In experiments on NbO2F (alloy, Pm-3m), the band gap is 3.29 eV (UV-vis diffuse reflectance).
Task: estimate the r2SCAN+rVV10 result for monoclinic niobium dioxyfluoride (#9).
Answer: theoretical E_gap 2.76 eV